Calculated properties

## Bi$_{2}$AsS (space group R-3m, No. 166)
RPA@r²SCAN results
remark: doubtful: it includes the strain energy of another functional's geometry
heat of formation: -0.1 eV/atom

## ScAgS2 (space group P-3m1)
r2SCAN results
heat of formation: -1.4 eV/atom

## NbRh$_{2}$Al$_{3}$ (space group P4/mmm, No. 123)
LDA results
heat of formation: -0.8 eV/atom

## HfTi$_{2}$Fe$_{2}$OsAl$_{6}$ (space group Cm, No. 8)
PBEsol results
heat of formation: -0.4 eV/atom

## Cd$_{4}$MgSe$_{2}$Te$_{3}$ (space group R3m, No. 160)
PET-MAD-S 1.6+D3(BJ) (machine-learned potential) results
heat of formation: -0.7 eV/atom

## Ru$_{5}$Si (space group Cmmm, No. 65)
PET-OMat-S (machine-learned potential) results
heat of formation: 0.0 eV/atom

## LiSi2As3 (space group Imm2)
r2SCAN results
heat of formation: -0.3 eV/atom

## MgCd$_{3}$As$_{8}$ (space group C222, No. 21)
optB88-vdW results
remark: doubtful: it includes the strain energy of another functional's geometry
heat of formation: -0.1 eV/atom

## La3Au3SbP2H3 (space group R3)
PBEsol+D3 results
heat of formation: -0.9 eV/atom

## Hf$_{3}$Zr$_{3}$C (space group P1, No. 1)
AM05 results
remark: doubtful: it includes the strain energy of another functional's geometry
heat of formation: -0.2 eV/atom

## Sn$_{5}$Se$_{7}$ (space group C2/m, No. 12)
SOGGA11 results
heat of formation: -0.3 eV/atom

## MoPt2-type VPt2 (space group Immm)
r²SCAN+rVV10 results
heat of formation: -0.6 eV/atom
observed: formation enthalpy -111.6 kJ/mol (direct synthesis calorimetry at 1473 K)

## ZrTiAs2 (space group P-3m1)
PET-OMat-S (machine-learned potential) results
heat of formation: -0.9 eV/atom

## GaAl$_{2}$BP$_{4}$ (space group P3m1, No. 156)
PET-MAD-S 1.6 (machine-learned potential) results
heat of formation: -0.4 eV/atom

## Mg$_{6}$AlGe (space group P4/mmm, No. 123)
OFR2 results
heat of formation: 0.0 eV/atom

## HgZn$_{2}$S$_{2}$Te (space group P3m1, No. 156)
PBEsol results
heat of formation: -0.4 eV/atom

## CdZn$_{7}$S$_{5}$Se$_{3}$ (space group P3m1, No. 156)
r²SCAN+rVV10 results
heat of formation: -0.9 eV/atom

## Sc$_{3}$SeS$_{2}$ (space group Immm, No. 71)
PBEsol results
heat of formation: -1.9 eV/atom

## Pb$_{3}$HgSTe$_{3}$ (space group Amm2, No. 38)
optB86b-vdW results
remark: doubtful: it includes the strain energy of another functional's geometry
heat of formation: -0.3 eV/atom

## Na$_{2}$LiH$_{3}$I$_{2}$ClBr$_{3}$ (space group P1, No. 1)
PBEsol results
heat of formation: -0.9 eV/atom

## KLi$_{3}$O$_{2}$ (space group Pn-3m, No. 224)
RPA@r²SCAN results
heat of formation: -1.4 eV/atom

## Y$_{3}$Ni$_{2}$CuAl$_{3}$ (space group P-62m, No. 189)
PBEsol results
heat of formation: -0.6 eV/atom

## NiCu$_{2}$ (space group P-62m, No. 189)
r²SCAN+rVV10 results
heat of formation: 0.1 eV/atom

## GeSi$_{5}$C$_{2}$ (space group R3m, No. 160)
HSE06 results
heat of formation: 0.4 eV/atom

## Pd10ZnIn (space group C2/m)
MACE-MPA-0 (machine-learned potential) results
heat of formation: -0.3 eV/atom

## BaAu$_{4}$Sb (space group F-43m, No. 216)
HSE06 results
heat of formation: -0.4 eV/atom

## CaZn$_{2}$WAs$_{4}$ (space group I-42m, No. 121)
HSE06 results
heat of formation: -0.1 eV/atom

## Cd$_{2}$SnGeP$_{4}$ (space group I-4, No. 82)
HSE06 results
heat of formation: -0.2 eV/atom

## LiSnAs (space group R-3m, No. 166)
PET-OMAD-S (machine-learned potential) results
heat of formation: -0.4 eV/atom

## Ti$_{4}$CuGa (space group I422, No. 97)
TPSS results
remark: doubtful: it includes the strain energy of another functional's geometry
heat of formation: -0.2 eV/atom

## ScNb$_{2}$Si$_{2}$ (space group P4/mbm, No. 127)
PET-MAD-S 1.6 (machine-learned potential) results
heat of formation: -0.8 eV/atom

## Hf$_{2}$TiSe$_{4}$S$_{2}$ (space group C2/m, No. 12)
r2SCAN results
remark: doubtful: it includes the strain energy of another functional's geometry
heat of formation: -1.5 eV/atom